DFT results

ZnCdTe$_{2}$ in R3m, neutral Te$_{Cd}$ center (site 4 of 4), 48-atom cell, from the pure elements | HSE06 (remark: doubtful: it includes the strain energy of another functional's geometry) | formation energy 2.84 eV
GaTlO$_{2}$ in Ima2, neutral Ga$_{i}$ center, 32-atom cell, from the pure elements | PBEsol | formation energy 2.53 eV
Nb4WMo3 in P4/mmm, Ta substituting for Mo (site 1 of 2), 1 in 12 | r²SCAN | substitution energy E$_{sub}$ 0.29 eV
marcasite-type NiSe2 in Pnnm | r²SCAN | atomic volume 17.9 Å3/atom [experimental value: NiSe2 (Pa-3): volume = 17.65 Å³/atom (diffraction)]